DFT results

When Sr4CrTaO8 (space group Cmmm, #65) is calculated with r²SCAN+U (remark: without LO-TO splitting), the top zone-centre optical mode is 866 1/cm.

When SrCuRuO5 (space group C2/c, #15) is calculated with r²SCAN (remark: has imaginary modes; without LO-TO splitting), the top zone-centre optical mode is 687 1/cm.

When BaScBS4 (space group P21/m) is calculated with r²SCAN (remark: has imaginary modes; without LO-TO splitting), the top zone-centre optical mode is 673 1/cm.

We ran r²SCAN on NbSn2 (space group Fddd) (remark: without LO-TO splitting) and found that its top zone-centre optical mode is 238 1/cm.

We ran r²SCAN on Li7SbO6 (space group R3, #146) (remark: without LO-TO splitting) and found that its top zone-centre optical mode is 700 1/cm.

We ran r²SCAN on Sr2RhF7 (space group P2_1/c, #14) (remark: without LO-TO splitting) and found that its top zone-centre optical mode is 556 1/cm.

When LaBiOSe2 (space group P4/nmm, #129) is calculated with r²SCAN+rVV10 (remark: has imaginary modes; without LO-TO splitting), the top zone-centre optical mode is 467 1/cm.

When MgCd3O4 (space group Pmmm, #47) is calculated with r²SCAN (remark: without LO-TO splitting), the top zone-centre optical mode is 501 1/cm.

We ran r²SCAN+rVV10 on Sr6As3P (space group P21/c) (remark: has imaginary modes; without LO-TO splitting) and found that its top zone-centre optical mode is 269 1/cm.

When SnAs2Te4 (space group R-3m, #166) is calculated with r²SCAN+rVV10 (remark: has imaginary modes; without LO-TO splitting), the top zone-centre optical mode is 188 1/cm.

We ran r²SCAN+rVV10 on GeSb4Se7 (space group P-3m1, #164) (remark: has imaginary modes; without LO-TO splitting) and found that its top zone-centre optical mode is 212 1/cm.

We ran r²SCAN on Sr2AgAuO4 (space group C2/m, #12) (remark: without LO-TO splitting) and found that its top zone-centre optical mode is 554 1/cm.

When paraelectric BaAl2O4 is calculated with r²SCAN (remark: has imaginary modes; without LO-TO splitting), the top zone-centre optical mode is 971 1/cm.

We ran r²SCAN on KNpO2(NO3)3 (space group C2/c, #15) (remark: without LO-TO splitting) and found that its top zone-centre optical mode is 1571 1/cm.

We ran r²SCAN+U on ZnFeSn2O6 (space group P1, #1) (remark: without LO-TO splitting) and found that its top zone-centre optical mode is 634 1/cm.

When NiSc2TiO6 (space group R3, #146) is calculated with r²SCAN+U (remark: without LO-TO splitting), the top zone-centre optical mode is 688 1/cm.

When CaBi4Si3O13 (space group P6_3, #173) is calculated with r²SCAN (remark: without LO-TO splitting), the top zone-centre optical mode is 1022 1/cm.

We ran r²SCAN on Li2Cu5Si4O14 (space group P-1) (remark: without LO-TO splitting) and found that its top zone-centre optical mode is 1010 1/cm.

Measurements on MnPS3 (monoclinic layered, C2/m) find a highest zone-centre phonon of 580.2 cm⁻¹ (single crystal, 300 K, Raman). We ran r²SCAN+rVV10 on MnPS3 (space group P-31m, #162) (remark: without LO-TO splitting) and found that its top zone-centre optical mode is 569 1/cm.

We ran r²SCAN on Y5Pt2O12 (space group C2/m, #12) (remark: without LO-TO splitting) and found that its top zone-centre optical mode is 685 1/cm.

When SnTaV3O12 (space group R3c, #161) is calculated with r²SCAN (remark: without LO-TO splitting), the top zone-centre optical mode is 1056 1/cm.

We ran r²SCAN on Y2GeO5 (space group P2_1/c, #14) (remark: without LO-TO splitting) and found that its top zone-centre optical mode is 835 1/cm.

When (NH4)2SrFe(CN)6·2H2O (space group C2/c, #15) is calculated with r²SCAN+rVV10 (remark: without LO-TO splitting), the top zone-centre optical mode is 3746 1/cm.

We ran r²SCAN on Ge2OF5 (space group C2/m, #12) (remark: without LO-TO splitting) and found that its top zone-centre optical mode is 806 1/cm.

When NbP2 (space group C2/m, #12) is calculated with r²SCAN (remark: without LO-TO splitting), the top zone-centre optical mode is 439 1/cm.

When Y2SnS4 (space group C2/m, #12) is calculated with r²SCAN+rVV10 (remark: without LO-TO splitting), the top zone-centre optical mode is 297 1/cm.

We ran r²SCAN+U on CoGaTeO6 (space group P42nm) (remark: without LO-TO splitting) and found that its top zone-centre optical mode is 802 1/cm.

When Hf4CN3 (space group Pm-3m, #221) is calculated with r²SCAN (remark: without LO-TO splitting), the top zone-centre optical mode is 573 1/cm.

We ran r²SCAN on Ag2P2O7 (space group C2/m) (remark: without LO-TO splitting) and found that its top zone-centre optical mode is 1096 1/cm.

When stillwellite-type BaBPO5 is calculated with r²SCAN (remark: without LO-TO splitting), the top zone-centre optical mode is 1193 1/cm.

Experimentally, TiO2 (rutile, P42/mnm) has a highest zone-centre phonon of 826 cm⁻¹ (Raman). We ran r²SCAN on brookite TiO2 (space group Pbca) (remark: without LO-TO splitting) and found that its top zone-centre optical mode is 860 1/cm.

When NaNbS2 (space group P6_3/mmc, #194) is calculated with r²SCAN (remark: without LO-TO splitting), the top zone-centre optical mode is 414 1/cm.